{"compound": "Ca1 Cu2 Ga2 Sc1", "space_group": "P-3m1", "method": "GGA-PBEsol", "lowest zone-center optical phonon frequency (negative if imaginary) [cm^-1]": 98.78, "phonon resistivity ρ_ph perpendicular to c at T = 300 K [μΩ-cm]": 15.57, "e-ph resistivity at 300 K (I ∥ c) [μΩ-cm]": 19.55, "electron-phonon mass enhancement parameter λ": 0.273, "average distance an electron travels between collisions at 300 K [nm]": 9.646}
{"compound": "Co1 Ru1 Y4", "space_group": "I422", "system": "in the unit cell of Sc4RuCo", "method": "HSE06", "lowest zone-center optical phonon frequency (negative if imaginary) [cm^-1]": 91.16}
{"compound": "HfNbO4", "space_group": "I-4m2", "method": "GGA-PBEsol", "lowest zone-center optical phonon frequency (negative if imaginary) [cm^-1]": 123.8}
{"compound": "Ge1 Mg1 Na2 Se4", "space_group": "I-4", "system": "P = 1 GPa", "method": "PET-OMAD-S (machine-learned potential)", "remark": "doubtful: it relaxed to a cell whose proportions differ from the given one's by over 8%", "lowest zone-center optical phonon frequency (negative if imaginary) [cm^-1]": 30.83}
{"compound": "Au3Cu5", "space_group": "Cmmm", "system": "at 9 GPa", "method": "EAM (force field)", "lowest zone-center optical phonon frequency (negative if imaginary) [cm^-1]": 58.21}
{"compound": "Ca1 Ga2 S2 Se2", "space_group": "Cccm", "system": "in the unit cell of SrGa2S2Se2", "method": "HSE06", "lowest zone-center optical phonon frequency (negative if imaginary) [cm^-1]": 39.49}
{"compound": "Cs2 Se4 Tl1 V1", "space_group": "I-42m", "system": "[110] axis strained uniaxially by -2.25%", "method": "MACE-MPA-0+D3(BJ) (machine-learned potential)", "lowest zone-center optical phonon frequency (negative if imaginary) [cm^-1]": 25.81}
{"compound": "In4 Pb1 S3", "space_group": "I4/mmm", "method": "GGA-PBEsol", "lowest zone-center optical phonon frequency (negative if imaginary) [cm^-1]": -26.68}
{"compound": "Cu1 Li1 Na1 P1 S4", "space_group": "I-4", "system": "under biaxial strain of -0.8% in the (001) plane", "method": "GGA-PBEsol", "lowest zone-center optical phonon frequency (negative if imaginary) [cm^-1]": 64.10, "average high-frequency dielectric constant": 5.744, "directionally averaged long-wavelength refractive index": 2.397, "extraordinary minus ordinary refractive index": 0.020}
{"compound": "Al1 Co3 Hf2", "space_group": "R-3m", "method": "PET-OMat-S (machine-learned potential)", "lowest zone-center optical phonon frequency (negative if imaginary) [cm^-1]": 90.30}
{"compound": "ordered CsLiCdTe1.5Se0.5", "space_group": "C2", "method": "r2SCAN+D3(BJ)-ATM", "lowest zone-center optical phonon frequency (negative if imaginary) [cm^-1]": 42.58, "average high-frequency dielectric constant": 5.166, "directionally averaged long-wavelength refractive index": 2.273}
{"compound": "K1 La1 O6 Ti2", "space_group": "C2/m", "method": "MACE-MPA-0 (machine-learned potential)", "lowest zone-center optical phonon frequency (negative if imaginary) [cm^-1]": 15.87}
{"compound": "Ti3Au", "space_group": "P4/mmm", "system": "-1% biaxial strain in the (001) plane", "method": "GGA-PBEsol", "lowest zone-center optical phonon frequency (negative if imaginary) [cm^-1]": 103.9}
{"compound": "Al5 In1", "space_group": "P4/mmm", "method": "GGA-PBEsol", "lowest zone-center optical phonon frequency (negative if imaginary) [cm^-1]": 35.42, "phonon resistivity ρ_ph perpendicular to c at T = 300 K [μΩ-cm]": 4.053, "e-ph resistivity at 300 K (I ∥ c) [μΩ-cm]": 5.283, "electron-phonon mass enhancement parameter λ": 0.581, "average distance an electron travels between collisions at 300 K [nm]": 13.27}
{"compound": "ordered Cd0.25Zn0.75O", "space_group": "P-4m2", "method": "MACE-MPA-0 (machine-learned potential)", "lowest zone-center optical phonon frequency (negative if imaginary) [cm^-1]": 66.23}
{"compound": "B2 Ba1 O6 Zr1", "space_group": "R-3", "method": "r²SCAN", "lowest zone-center optical phonon frequency (negative if imaginary) [cm^-1]": 74.80, "average high-frequency dielectric constant": 3.276, "directionally averaged long-wavelength refractive index": 1.810, "extraordinary minus ordinary refractive index": -0.146}
{"compound": "Ba4 In1 Mg1", "space_group": "P4/mmm", "method": "HSE06", "lowest zone-center optical phonon frequency (negative if imaginary) [cm^-1]": 25.36}
{"compound": "Cu1 Ge1 Nb2", "space_group": "P4/mmm", "method": "r²SCAN", "lowest zone-center optical phonon frequency (negative if imaginary) [cm^-1]": 121.9}
{"compound": "B1 Se1", "space_group": "R-3m", "system": "+1.6% equibiaxial strain in (0001), other strain components zero", "method": "rev-vdW-DF2", "lowest zone-center optical phonon frequency (negative if imaginary) [cm^-1]": 125.2}
{"compound": "Cu3AlGa2O6", "space_group": "C2/m", "method": "r²SCAN", "lowest zone-center optical phonon frequency (negative if imaginary) [cm^-1]": 89.85}
{"compound": "Br2 Cl4 Rb2 Ti1", "space_group": "I4/mmm", "method": "r²SCAN", "lowest zone-center optical phonon frequency (negative if imaginary) [cm^-1]": 24.06, "average high-frequency dielectric constant": 3.302, "directionally averaged long-wavelength refractive index": 1.817, "extraordinary minus ordinary refractive index": 0.078}
{"compound": "C40 CrSi2", "system": "under biaxial strain of -0.5% in the (0001) plane", "method": "r²SCAN", "lowest zone-center optical phonon frequency (negative if imaginary) [cm^-1]": 210.6, "lattice thermal conductivity (κ_xx + κ_yy + κ_zz)/3 at 300 K [W/m-K]": 29.78, "in-plane (⊥ c) lattice thermal conductivity at 300 K [W/m-K]": 27.44, "lattice thermal conductivity parallel to c (300 K) [W/m-K]": 34.46, "lattice thermal conductivity (κ_xx + κ_yy + κ_zz)/3 at 300 K with one isotope per element [W/m-K]": 31.94, "experiment": "unstrained CrSi2 (P6222): thermal conductivity = 10.6 W/(m K) (293 K), thermal conductivity = 10.5 W/(m K) (single crystal, in the basal plane, 300 K, less the electrons' part), thermal conductivity = 14.5 W/(m K) (single crystal, along c, 300 K, less the electrons' part)"}
{"compound": "Mg1 O6 S2", "space_group": "R3", "method": "HSE06+D3(BJ)", "lowest zone-center optical phonon frequency (negative if imaginary) [cm^-1]": 122.0}
{"compound": "SrGa2P2", "space_group": "R-3m", "method": "GGA-PBEsol", "lowest zone-center optical phonon frequency (negative if imaginary) [cm^-1]": 83.78}
{"compound": "Cs3 F4 Tl1", "space_group": "R3m", "method": "PBEsol+D3(BJ)", "lowest zone-center optical phonon frequency (negative if imaginary) [cm^-1]": 33.27}
{"compound": "AuGa", "space_group": "P-6m2", "method": "N12", "lowest zone-center optical phonon frequency (negative if imaginary) [cm^-1]": 129.9}
{"compound": "MgCdZn2S4", "space_group": "R3m", "method": "PET-MAD-S 1.6 (machine-learned potential)", "lowest zone-center optical phonon frequency (negative if imaginary) [cm^-1]": 36.92, "lattice thermal conductivity (κ_xx + κ_yy + κ_zz)/3 at 300 K [W/m-K]": 8.671, "in-plane (⊥ c) lattice thermal conductivity at 300 K [W/m-K]": 10.85, "lattice thermal conductivity parallel to c (300 K) [W/m-K]": 4.312, "lattice thermal conductivity (κ_xx + κ_yy + κ_zz)/3 at 300 K with one isotope per element [W/m-K]": 9.053}
{"compound": "In1 La1 Ni2", "space_group": "R-3m", "method": "HSE06", "lowest zone-center optical phonon frequency (negative if imaginary) [cm^-1]": 91.17}
{"compound": "Ag2 Cd1 Hf1 S2 Te2", "space_group": "Fmm2", "method": "GGA-PBEsol", "lowest zone-center optical phonon frequency (negative if imaginary) [cm^-1]": 23.19}
{"compound": "Bi3 Cd2 Sb1 Si2", "space_group": "C2", "method": "r²SCAN", "lowest zone-center optical phonon frequency (negative if imaginary) [cm^-1]": 22.53}
{"compound": "ordered Ge0.125Si0.875", "space_group": "P-4m2", "system": "under biaxial strain of +1.5% in the (001) plane", "method": "GGA-PBEsol", "lowest zone-center optical phonon frequency (negative if imaginary) [cm^-1]": 102.6, "lattice thermal conductivity (κ_xx + κ_yy + κ_zz)/3 at 300 K [W/m-K]": 53.73, "in-plane (⊥ c) lattice thermal conductivity at 300 K [W/m-K]": 61.00, "lattice thermal conductivity parallel to c (300 K) [W/m-K]": 39.19, "lattice thermal conductivity (κ_xx + κ_yy + κ_zz)/3 at 300 K with one isotope per element [W/m-K]": 58.42}
{"compound": "Fe2 Mn1 N1 Zn1", "space_group": "P4/mmm", "system": "under biaxial strain of -1% in the (110) plane", "method": "GGA-PBEsol", "lowest zone-center optical phonon frequency (negative if imaginary) [cm^-1]": 174.0}